DFT results

| Compound | Space group | System | Functional | Remark | Volume [Å³/atom] | measured |
|---|---|---|---|---|---|---|
| Rh2PdAl3 | P4/mmm | - | PET-OMAD-S (machine-learned potential) | - | 13.4 | - |
| ordered Ga0.5Al0.5P0.25As0.75 | Cm | - | DFT (r2SCAN) | - | 22.2 | - |
| MoN2 | P6_3/mmc | P = 10 GPa | DFT (r2SCAN) | - | 9.2 | - |
| ordered Sn0.6Ge0.2Si0.2 | R3m | - | DFT (LDA) | - | 27.8 | - |
| NiAu4In | P4/mmm | - | DFT (PBEsol) | - | 16.6 | - |
| Ni3InSnSe2 | R-3m | - | DFT (LDA) | - | 16.0 | - |
| TiFeNiAl | F-43m | +1.5% biaxial strain in the (001) plane | DFT (LDA) | - | 11.9 | - |
| Y4Se3SCl4 | Fmm2 | - | r2SCAN+D3(BJ) | - | 28.1 | - |
| La2AgIn3 | P3m1 | P = 1.5 GPa | DFT (LDA) | - | 25.1 | - |
| Cs2Rb2OBr2 | I4/mmm | - | DFT (PBEsol) | - | 37.8 | - |
| Rb4OBrI | I4mm | - | optB88-vdW | - | 37.5 | - |
| Au3In | Pmmn | -1% uniaxial strain along [001] | DFT (PBEsol) | - | 17.9 | unstrained Au3In (Pmmn): volume 17.98 Å³/atom (diffraction) |
| LiCu2Ge | Fm-3m | - | PET-OMat-S (machine-learned potential) | - | 12.8 | volume 12.78 Å³/atom (diffraction) |
| Nb3Pd | Cmmm | - | TPSS | - | 17.0 | - |
| NOCl | P2_1/c | P = 6 GPa | HSE06+D3(BJ) | doubtful: it relaxed to a cell whose proportions differ from the given one's by over 8% | 14.9 | - |
| MoSe3 | Imma | - | DFT (PBEsol) | - | 22.1 | - |